Calculated properties

Hf2ZnIn, (110) film, about 8 Å thick, with Al for the outermost In | HISS+SOC | vacuum work function 3.96 eV
Y5PdTe4 (I4/m), (110) surface, 13.4 Å film | DFT-r2SCAN | surface energy γ 0.57 J/m²
V2AgO6(100) slab (P-1), 10.4 Å film | DFT-HSE06 (remark: doubtful) | net spin moment 0.11 Bohr magnetons per atom
Ti2Co(101) slab (I4/mmm), 11.3 Å film | DFT-PBEsol | surface energy γ 2.44 J/m²
K2ZrF6 (C2/c) | PET-MAD-S 1.6 (machine-learned potential) | cell volume per atom 14.3 Å³/atom; vs experiment: volume 14.49 Å³/atom (295 K, diffraction)
MgRh2BiO6 (R3), N atom occupying an O lattice site (3-fold site), 1 in 24 | DFT-r2SCAN | substitutional energy 3.09 eV
MgZr2Pt, slab cut parallel to the (110) plane, about 12 Å thick, with In for the outermost Mg | DFT-PBEsol | vacuum work function 4.01 eV
Y2Pd2Au(100) slab (P4/mbm), 11.1 Å film | DFT (LDA) (remark: doubtful) | near-Fermi-level density of states (DOS, window half-width ≈ 0.2 eV) 0.605 states/eV per atom
Ru2CoAg(11-20) slab (P3m1), 5.4 Å film | DFT-r2SCAN (remark: doubtful) | vacuum work function 4.37 eV
Mg3HfPd4 (P4/mmm) | PET-OMat-S (machine-learned potential) | B_0 94 GPa
TiW3(010) slab (Immm), 8.9 Å film | DFT (LDA) | vacuum work function 4.95 eV
Co2AgCu (R-3m) | EAM (force field) (remark: without LO-TO splitting) | ω_max(Γ) 268 cm⁻¹
Sr5N2S2(010) slab (C2/m), 9.7 Å film | HISS | VBM depth below vacuum 3.64 eV
Hf4BiAsP2 (P-6m2), Ta atom occupying a Hf lattice site (3-fold site), 1 in 16 | DFT-HSE06 | substitutional energy 1.29 eV
PbCd5Se6 (R3) | DFT-HSE06 | calculated maximum bandgap in the neighbourhood of the Fermi energy 1.315 eV | calculated energy gap between occupied and unoccupied states 1.315 eV
infinite-layer CaCuO2, Co atom occupying a Cu lattice site, 1 in 8 | DFT-r2SCAN | maximum spin magnetic moment on a single atom 2.095 μB